GGA-PBEsol gives Ti2InB (titanium indium boride) (#194) an electronic DOS in a window of about ±0.2 eV centered on the Fermi energy of 0.618 states/eV per atom, a G_VRH of 71.88 GPa, a VRH Young's modulus of 177.9 GPa, a second-order elastic constant C11 of 216.5 GPa, a second-order elastic constant C12 of 76.65 GPa and a second-order elastic constant C13 of 53.98 GPa.
Experimentally, CaF2 (Fm-3m) has a volume of 13.58 Å³/atom (diffraction). PBE+D3 gives CaF2 (Fm-3m) an average volume per atom of 13.8 Å³ per atom.
GGA-PBEsol gives intermetallic AlRh (#156) an average volume per atom of 14.2 Å³ per atom.
GGA-PBEsol predicts that intermetallic MoCo2Al (#123) has an electronic DOS in a window of about ±0.2 eV centered on the Fermi energy of 0.475 states/eV per atom, a mean carrier speed at the Fermi energy of 3.847 10⁵ m/s, a G_VRH of 144.4 GPa, a VRH Young's modulus of 359.9 GPa, a second-order elastic constant C11 of 447.5 GPa and a second-order elastic constant C12 of 108.8 GPa.
GGA-PBEsol gives intermetallic RuIrAgMo (#156) (remark: without LO-TO splitting) a top zone-centre optical mode of 262 cm⁻¹.
GGA-PBEsol gives intermetallic NiCuAl3 (#156) a ρ(300 K) of 4.9 μΩ-cm.
GGA-PBEsol predicts that intermetallic Co3NiAl4 (#229) has an average volume per atom of 11.4 Å³ per atom.
GGA-PBE predicts that intermetallic NbIn (#221) has an electronic DOS in a window of about ±0.4 eV centered on the Fermi energy of 1.128 states/eV per atom and a mixing enthalpy (reference states: Nb and In, both in space group Im-3m) of 309.1 meV per atom.